Calculated properties

- Mg<sub>2</sub>Sn<sub>2</sub>SiO<sub>8</sub> (C2/m, #12): PBEsol+D3(BJ) V/N 11.3 Å3/atom
- V2NbCu3 (P4/mmm): TM V/N 13.1 Å3/atom
- Al2MoC2 (P-6m2): r2SCAN V/N 11.8 Å3/atom
- Ta<sub>4</sub>Rh (I4/m, #87), biaxially strained by -3% in the (001) plane: r2SCAN V/N 16.7 Å3/atom
- V<sub>5</sub>Se<sub>4</sub> (I4/m, #87), uniaxial strain ∥ [100]: +4.5%: PET-OMAD-S (machine-learned potential) V/N 15.6 Å3/atom
- MgTiO<sub>3</sub> (R-3c, #167): PBEsol V/N 10.2 Å3/atom; vs lab value: MgTiO3 (R-3): volume 10.26 Å³/atom (diffraction)
- ST12 Ge, biaxially strained by +1.5% in the (100) plane: LDA V/N 20.7 Å3/atom; vs lab value: unstrained Ge (P43212): volume 20.45 Å³/atom (diffraction)
- HfIrPd (Cmcm): OFR2 V/N 16.6 Å3/atom
- Mg2TaN3 (C2/c), -0.75% uniaxial strain along [010]: mBEEF V/N 12.1 Å3/atom
- C<sub>11</sub>H<sub>13</sub>ClN<sub>2</sub>O (P-1, #2), uniaxial strain ∥ [100]: +1.5%: r2SCAN+D4 V/N 9.5 Å3/atom; vs lab value: unstrained C11H13ClN2O (P-1): volume 9.93 Å³/atom (296 K, diffraction)
- YCu<sub>4</sub>Al<sub>2</sub> (I4/mmm, #139): PET-MAD-S 1.6 (machine-learned potential) V/N 14.8 Å3/atom
- stannite Cu2CdSiTe4 (I-42m), -1.2% biaxial strain in the (110) plane: r2SCAN V/N 27.6 Å3/atom
- TlInSe (C2/m, #12), biaxially strained by +1.5% in the (001) plane: r2SCAN V/N 30.7 Å3/atom
- Ba<sub>2</sub>PtPdPb<sub>4</sub> (Amm2, #38): r2SCAN V/N 28.9 Å3/atom
- Fe<sub>6</sub>Co<sub>2</sub>MnNi (P4mm, #99), P4mm atomic arrangement with 14% mixed pairs: PET-OMat-S (machine-learned potential) V/N 11.4 Å3/atom
- TaS (P6<sub>3</sub>/mmc, #194): PET-OMat-S (machine-learned potential) V/N 15.4 Å3/atom